Calculated properties

We ran r²SCAN on MgCdZn$_2$O$_4$ (Amm2, No. 38) and found that its electron band mass is 0.23 m_0.

We ran r²SCAN on a (10$\bar{1}$0)-oriented surface of NaBaP (P$\bar{6}$2m, No. 189) (film 6.8 angstroms in thickness) and found that its computed band gap is 0.79 eV.

We ran r²SCAN on neutral interstitial Th (Th$_{i}$) in Th$_2$SbN$_2$ (I4/mmm, No. 139) (-2% biaxial strain in the (001) plane, 25-atom supercell) and found that its density of states within about 0.4 eV of the Fermi energy is 0.210 states/eV per atom.

We ran HSE06 on Cu_Mg (next to 2 As and 3 Br) in Mg4AsBr3Cl2 (No. 189) (6.25% Cu doping) (remark: doubtful: the cell's symmetry or starting geometry may have kept it from a lower structure) and found that its computed widest band gap in the vicinity of the Fermi level is 1.724 eV, its computed E$_{LUMO}$ − E$_{HOMO}$ is 1.115 eV and its largest atomic spin magnetic moment is 0.296 μ_B.

We ran MACE-MPA-0 (machine-learned potential) on Fe$_2$CoNi$_2$ (Imm2, No. 44) (remark: doubtful: the cell and its end members may not have kept one structure) and found that its Fe$_2$Ni$_3$–Fe$_2$Co$_3$ mixing energy (Immm endmembers as reference) is 23.48 meV per atom.

We ran WC on yttrium tantalate (C2/m, No. 12) (remark: doubtful: it includes the strain energy of another functional's geometry) and found that its ΔE$_f$ is -3.25 eV per atom. In the lab, YTaO4 (M' monoclinic, P2/c) shows a formation enthalpy of -2067 kJ/mol, or -3.571 eV/atom (powder, 298 K, oxide melt solution calorimetry with literature oxide enthalpies).

We ran PBE+D3(BJ) on substitutional Cl on the Se site (ClSe) (site 2 of 2) in InGa$_3$Se$_2$S$_2$ (P3m1, No. 156) (substitution level 1/8) (remark: doubtful: the moment doesn't fit the electron count, so bands are partly filled on this k-mesh) and found that its net spin magnetic moment per cell is 0.648 μ_B and its largest atomic spin magnetic moment is 0.046 μ_B.

When In$_4$Al$_2$B$_2$Sb$_3$As$_5$ (Amm2, No. 38) is calculated with r²SCAN, the ΔE$_f$ is -0.10 eV per atom.

We ran PBEsol on the (10-10) surface of Y2In (P63/mmc) (9.2 Å film) and found that its work function Φ is 3.54 eV.

When substitutional As on the Ge site (AsGe) (site 4 of 4) in GeSi$_2$ (Cm, No. 8) (substitution level 1/12) is calculated with PBE, the substitution energy is 0.48 eV.

When substitutional Sb on the W site (SbW) (next to 3 S and 3 Te) in WMoS$_3$Te (P3m1, No. 156) (substitution level 1/6) is calculated with vdW-DF-cx (remark: doubtful: it includes the strain energy of another functional's geometry), the substitution energy is 4.12 eV.

When Ni$_2$GaSb (Pmn2$_1$, No. 31) is calculated with PBEsol, the cell parameter a is 3.632 Å, the b-axis length is 5.541 Å, the cell length c is 5.866 Å, the volumetric mass density is 8.689 g/cm³, the mean distance to the closest neighbouring atom is 2.419 Å and the minimum interatomic distance is 2.381 Å.